DFT results

Crystal & Space group & Method & Remark & Highest zone-center phonon frequency [cm-1] & experiment \\
\hline
hcp Sc & P63/mmc & r2SCAN meta-GGA & without LO-TO splitting & 237 & highest zone-centre phonon 230.5 cm⁻¹ (inelastic neutron scattering) \\